Simulation summary

GGA-PBEsol predicts that In3Ga3P4As2 (C222) (2 + 2 superlattice) has an average volume per atom of 23.5 A^3/atom.
PET-OMat-S (machine-learned potential) gives KCs5SbAs (P-6m2, #187) (SL with (m, n) = (1, 1)) an average volume per atom of 52.8 A^3/atom.
PET-OMat-S (machine-learned potential) gives CuMn (Pmma, #51) (SL with (m, n) = (2, 2)) an average volume per atom of 11.6 A^3/atom.
GGA-PBEsol gives Pd4La2Sb2AsP (P21/m, #11) (SL with (m, n) = (2, 2)) a calculated band gap of 0.00 eV.
r²SCAN predicts that PtPdLa2Ge4 (C2/m, #12) (SL with (m, n) = (2, 2)) has a volumetric mass density of 8.539 g/cm^3, an average distance from each atom to its closest neighbor of 2.693 Å, a lattice parameter along the a axis of 17.36 Å, a lattice parameter b of 4.407 Å, a lattice constant c of 8.846 Å and a conventional unit cell angle β of 90.02 degrees.
GGA-PBEsol predicts that CuInSeS (Pm) (2 + 2 superlattice) has a bulk modulus B of 69 GPa.
DFT-LDA predicts that AlB2-type ZrB2 (P6/mmm) has a calculated band gap of 0.00 eV.
MACE-MPA-0 (machine-learned potential) gives In2PdNiPt2Y2 (P3m1, #156) (SL with (m, n) = (1, 1)) a Voigt–Reuss–Hill shear modulus of 36.96 GPa, a polycrystalline Young's modulus (Hill) of 99.05 GPa, a Γ-point frequency of the computational cell's topmost phonon branch of 162.3 cm-1, an isotropic Poisson ratio (VRH) of 0.340, a longitudinal wave speed cL in a polycrystal of 3.920 km/s and a S-wave velocity of the polycrystalline material of 1.930 km/s.
MACE-MPA-0 (machine-learned potential) predicts that VPdIr2Pt2 (C2/m) (1 + 1 superlattice) has a θD from elastic constants of 346.6 K.
OFR2 predicts that CrV4 (R-3m, #166) (remark: doubtful: it includes the strain energy of another functional's geometry) has a formation energy per atom of -0.03 eV/atom.
GGA-PBEsol gives NiGe2 (Fm-3m) an average volume per atom of 15.2 A^3/atom.
r²SCAN predicts that TiRu (P4/nmm) has a DOS within ~0.4 eV of EF of 0.773 states/eV per atom.
GGA-PBEsol predicts that TaNbPd (P4/nbm) (2 + 2 superlattice) has a reflectance R at λ = 589 nm of 61.92 %, a n(589 nm) of 3.190, an imaginary refractive index (589 nm) of 3.994, a n(193 nm) of 1.397 and an imaginary refractive index (193 nm) of 2.171.
GGA-PBEsol predicts that Ti2Hf2Te3Se3 (Pm, #6) (SL with (m, n) = (1, 1)) has an average volume per atom of 22.8 A^3/atom.
DFT-LDA predicts that Zn2Ir2VTiMg2 (Pmn21, #31) (SL with (m, n) = (2, 2)) has a θD from elastic constants of 318.1 K.
As measured, PbSe (Fm-3m) has a volume of 28.67 Å³/atom (298 K, diffraction). PET-MAD-S 1.6 (machine-learned potential) predicts that rock-salt lead selenide (Fm-3m, #225) has an average volume per atom of 29.6 A^3/atom.
GGA-PBEsol predicts that Al2SSe2 (I41md, #109) has a formation energy per atom of -0.86 eV/atom.
r²SCAN predicts that Cd2Zn2Mg2S4TeSe (Cm, #8) (SL with (m, n) = (1, 1)) has a volumetric mass density of 4.171 g/cm^3, an average distance from each atom to its closest neighbor of 2.439 Å, a lattice parameter along the a axis of 21.30 Å, a lattice parameter b of 4.105 Å, a lattice constant c of 7.140 Å and a conventional unit cell angle β of 109.5 degrees.
r²SCAN gives A15 AlV3 an average volume per atom of 13.7 A^3/atom.
r²SCAN predicts that YMg5 (Cmmm, #65) has a formation energy per atom of -0.05 eV/atom.
DD-PBE0 predicts that SnGeSe4 (P2221, #17) (SL with (m, n) = (4, 4)) has a lowest photon energy hν with α ≥ 10 μm⁻¹ of 2.708 eV, a reflectance R at λ = 589 nm of 23.85 %, a n(589 nm) of 2.909, an imaginary refractive index (589 nm) of 0.000, a n(193 nm) of 1.783 and an imaginary refractive index (193 nm) of 1.692.
HSE predicts that Ti6AlSn (P-3m1) (2 + 2 superlattice) has a formation energy per atom of -0.31 eV/atom.
GGA-PBEsol gives PbSnCdCa4 (R-3m, #166) (SL with (m, n) = (2, 2)) a DOS within ~0.4 eV of EF of 0.280 states/eV per atom.
HSE gives MnLi2Br4 (Cmmm, #65) a calculated band gap of 4.27 eV.